First-principles data

When an ultrathin sheet of BiSb₅Se₉ (uniaxial strain of +2.4% in the sheet plane, transverse to the shortest primitive vector, no Poisson relaxation) is calculated with PET-OMAD-S (machine-learned potential), the energy difference ΔE with respect to the unstrained lattice is 2.418 meV/atom and the uniaxial stress (tension positive) is 1.132 N/m.

When IrNiGeSi (Pm) (-0.75% biaxial strain in the (001) plane) is calculated with PBEsol, the cell volume per atom is 13.6 Å^3/atom.

When MgCdZn₄O₆ (Cm) (uniaxially strained by -0.8% along [010]) is calculated with SevenNet-l3i5+D3(BJ) (machine-learned potential), the cell volume per atom is 12.7 Å^3/atom.

We ran PBE on ordered Hf₀.₂₅Zr₀.₇₅O₂ (P4̄m2) and found that its cell volume per atom is 11.5 Å^3/atom.

We ran PBE on HgZnS2 (R3m) (+3% biaxial strain in the (0001) plane) and found that its strain component in the direction normal to (0001) is -2.060 %.

When Mg₅Zn₂O₇ (C2/m) (uniaxially strained by +1.5% along [010]) is calculated with r2SCAN+D4, the electron effective mass is 0.34 m0.

We ran PBEsol on W₂CoNi (Pmmm) (in the unit cell of W₂PtNi) and found that its mean density of states in a window of roughly ±0.2 eV centred on EF is 0.843 states/eV per atom and its mean Fermi speed is 3.492 10⁵ m/s.

When Ti (P63/mmc) is measured, the longitudinal speed of sound is 6.004 km/s (polycrystal, 298 K, ultrasonic). When Ti (hcp, P63/mmc) is measured, the Poisson's ratio is 0.33. When Ti (phase not stated) is measured, the transverse speed of sound is 3125 m/s (polycrystal, 293 K, isotropic, unbounded solid). When Ti (α, A3, P63/mmc) is measured, the Debye temperature is 415 K. When fcc titanium is calculated with PBE, the second-order elastic constant C44 is 55.88 GPa, the Poisson's ratio (Hill) is 0.365, the polycrystalline longitudinal sound velocity is 5.753 km s⁻¹, the polycrystalline shear wave velocity is 2.651 km s⁻¹ and the Debye temperature from elastic wave velocities is 342.4 K.

We ran HSE06 on MgCr₄Te₈ (R3̄m) and found that its maximum spin magnetic moment on a single atom is 3.413 μB.

When HfSnO4 (P2/c) is calculated with SevenNet-l3i5 (machine-learned potential), the cell volume per atom is 14.2 Å^3/atom.

We ran CHGNet 0.3.0+D3(BJ) (machine-learned potential) on ordered Ba₀.₅Ca₀.₅TiO₃ (P4/mmm) (biaxially strained by +3% in the (001) plane, cell otherwise fixed) and found that its energy difference ΔE with respect to the unstrained lattice is 25.60 meV/atom and its mean biaxial stress (tension positive) is 10.58 GPa.

We ran rSCAN on Cr₃Hf₂ZrN₆ (Amm2) (P = 8 GPa) and found that its mean density of states in a window of roughly ±0.4 eV centred on EF is 0.271 states/eV per atom, its spin polarisation near the Fermi level is 7.19 % and its maximum spin magnetic moment on a single atom is 2.786 μB.

When an ultrathin sheet of CuClBr (in the unit cell of NiClBr) is calculated with PBEsol, the mean density of states in a window of roughly ±0.2 eV centred on EF is 1.109 states/eV per atom, the spin polarisation near the Fermi level is -73.99 % and the maximum spin magnetic moment on a single atom is 0.450 μB.

When HfRuN₂ (P6̄m2) is calculated with r2SCAN, the mean density of states in a window of roughly ±0.2 eV centred on EF is 0.591 states/eV per atom and the mean Fermi speed is 3.070 10⁵ m/s.

When Ni₃Cu₃Sn₂ (Pm) (uniaxially strained by -0.75% along [001]) is calculated with PBEsol, the calculated Eg is 0.00 eV.

When YSc₂InN₄ (I4̄m2) (uniaxially strained by -2% along [001]) is calculated with PBEsol (remark: without LO-TO splitting), the highest-frequency Γ mode without LO–TO splitting is 561 cm⁻¹.

When TiW₃C₂ (P6₃/mmc) (in the unit cell of HfW₃C₂) is calculated with BLYP, the mean density of states in a window of roughly ±0.4 eV centred on EF is 0.831 states/eV per atom.

We ran LDA on Mg₆SnP (Amm2) (remark: doubtful) and found that its mean density of states in a window of roughly ±0.2 eV centred on EF is 0.328 states/eV per atom.

When an ultrathin sheet of ordered GeTe₀.₅Se₀.₅ (εxx = +2%, other strain components zero, x ∥ shortest lattice vector) is calculated with RPBE (remark: doubtful: the k-points may have missed a band edge, or a crossing of bands), the electron effective mass is 0.26 m0.

When BaSr2V2O6 (C2/m) is calculated with PBE+U, the maximum spin magnetic moment on a single atom is 1.820 μB.

When Hf₉Re₃MnP (P6₃/mmc) is calculated with PBE, the net spin moment is 0.05 μ_B/atom.

We ran MACE-MPA-0 (machine-learned potential) on Fe₂CoPdNi₄ (C2/m) (uniaxially strained by -0.75% along [010]) and found that its cell volume per atom is 11.9 Å^3/atom.

We ran r2SCAN+D3(BJ) on ordered Sn₀.₅Ge₀.₂₅Si₀.₂₅ (R3m) (uniaxially strained by -3% along [0001]) and found that its cell volume per atom is 27.5 Å^3/atom.

When Mg₄VN₄ (P4̄3m) (+2.4% equibiaxial strain in (001)) is calculated with MACE-MPA-0 (machine-learned potential), the energy difference ΔE with respect to the unstrained lattice is 11.84 meV/atom and the mean biaxial stress (tension positive) is 6.223 GPa.